Calculated properties

Formula, Space group, Case, Functional, Remark, Result, measured
orthorhombic Cu₂IrNi, No. 25, -, DFT-PBEsol, doubtful: it includes the strain energy of another functional's geometry, formation energy 0.11 eV atom⁻¹, -
orthorhombic AgCuS, No. 63, -2.4% uniaxial strain along [100], HSEsol, -, calculated lowest direct band-gap energy E_dir 0.762 eV, "unstrained AgCuS (room-temperature orthorhombic (beta), Cmc21): band gap = 0.9 eV (optical diffuse reflectance)"
Sr2H2ClBr, P4mm, "+1.6% uniaxial strain along [100], other dimensions held", DFT-PBEsol, -, average nearest-neighbor distance ⟨dNN⟩ 2.690 Å; minimum first-shell distance around H 2.459 Å; maximum distance from H to its first-shell neighbors 2.509 Å, -
ordered WS₁.₅Se₀.₅, -, "two-dimensional (2D) nanosheet, +1% biaxial strain in its plane", DFT-PBE, -, average electron effective mass 0.31 m_e, -
AsSb, P4/mmm, -, PET-OMat-S (machine-learned potential), -, lowest zone-center optical phonon frequency (negative if imaginary) 42.34 cm-1, -
hexagonal ordered Nb₀.₅Ta₀.₅N, No. 187, -, PET-OMat-S (machine-learned potential), -, formation energy -1.17 eV atom⁻¹, -
orthorhombic AgCu₃Ni₂Sn₂, No. 38, -, DFT-PBE, -, DOS within ~0.2 eV of EF 0.459 states/eV per atom, -
orthorhombic BeBrI, No. 46, "-3.6% biaxial strain in the (001) plane, other dimensions held", HSE06@PBE, -, calculated band gap 5.22 eV, -
trigonal ordered Ga₀.₅Al₀.₅N, No. 156, -, DFT-PBE, -, harmonic mean of the directional hole effective masses 0.657 m_e, -
trigonal AlAsAuCl, No. 156, -, PBE+rVV10L, doubtful: it includes the strain energy of another functional's geometry, formation energy -0.08 eV atom⁻¹, -
Ag2MgHgAs2S6, P1, -, DFT-PBEsol, -, harmonic mean of the directional hole effective masses 0.877 m_e, -
Zn2Sc2O5, P63/mmc, -, SevenNet-0 (machine-learned potential), -, formation energy -2.56 eV atom⁻¹, -
monoclinic MgS₃Zn₂, No. 9, -, DFT (LDA), -, average electron effective mass 0.20 m_e, -
monoclinic NbPtSe₄, No. 10, -, r2SCAN+D3(BJ), -, DOS within ~0.2 eV of EF 0.551 states/eV per atom, -
famatinite-type AsCu₃Se₄, -, +1% biaxial strain in the (001) plane, PET-OMat-S (machine-learned potential), -, E(ε) − E(0) 0.950 meV/atom; avg. in-plane stress (+ = tension) 0.693 GPa, -
cubic AlTa₄Te₈, No. 216, -, RPBE, doubtful: it includes the strain energy of another functional's geometry, formation energy -0.32 eV atom⁻¹, -
KCaWNbO6, F-43m, -, DFT-PBE, -, cell volume per atom 12.8 Å³/atom, -
orthorhombic Si₄TaWZr₂, No. 47, -, PET-OMAD-S (machine-learned potential), -, lowest zone-center optical phonon frequency (negative if imaginary) -99.43 cm-1, -
MoSeTe, P-6m2, +2% biaxial strain in the (0001) plane, LDA (VWN), -, calculated band gap 0.34 eV, -
Sr2HfSnO6, P4/mmm, -, DFT-PBE, -, calculated band gap 2.42 eV, -
cubic Ga₈Ni₇Sc₆Tl₈, No. 225, -, DFT-PBE, -, magnetization M 0.00 μ_B/atom, -
orthorhombic BaLi₄MgSi₂, No. 25, -1.2% biaxial strain in the (100) plane, DFT-r2SCAN, -, DOS within ~0.2 eV of EF 0.110 states/eV per atom; E(ε) − E(0) 1.794 meV/atom; avg. in-plane stress (+ = tension) -0.936 GPa, -
Sr2CdGaBi4, I-4m2, -, DFT-PBE, -, cell volume per atom 31.2 Å³/atom, -
trigonal ordered In₀.₂₅Al₀.₇₅P, No. 156, +3% biaxial strain in the (11-20) plane, rSCAN, -, average electron effective mass 0.41 m_e, -